DFT results

Ba2GeTe4 (space group P21/m) | GAM | mean atomic volume: 42.0 A^3/atom
B20 chromium monogermanide (space group P213), (001) face, slab thickness = 7.1 Å | PBEsol (remark: doubtful) | mean nearest-neighbour distance: 2.353 Å | distance between the top and bottom atomic planes of the slab: 5.831 Å | shortest interatomic distance: 2.206 Å
Nb6PtGe (space group Pm-3) | rMS-RPBEl | density of electronic states g(E) within roughly 0.4 eV on either side of the Fermi level: 1.184 states/eV per atom
CaIrO3 (calcium iridate) (space group R-3), (0001) face, slab thickness = 4.8 Å | MACE-MPA-0 (machine-learned potential) | specific surface energy: 0.68 J m⁻²
Pt5NiGe3 (space group Amm2), (010) face, slab thickness = 17.3 Å | r2SCAN+rVV10 | vacuum work function: 5.11 eV
Ga8PAs7 (space group Pmm2), neutral gallium monovacancy (V(Ga)) (site 5 of 5), 32 atoms/cell | HSE06 | computed largest gap near EF: 0.779 eV | computed E_LUMO − E_HOMO: 0.000 eV
LaIrAl (space group Pnma), (010) surface, 8.5 Å film | r2SCAN+SOC (remark: doubtful: it includes the strain energy of another functional's geometry) | specific surface energy: 1.21 J m⁻²
Föppl-structure dilithium peroxide, substitutional arsenic impurity at the oxygen site (As(O)), dopant: As, 2.78% | rSCAN | computed largest gap near EF: 1.041 eV | computed E_LUMO − E_HOMO: 0.000 eV; vs observed: undoped LiO (P63/mmc): optical gap = 3.0 eV (powder, 295 K, UV/Vis diffuse reflectance)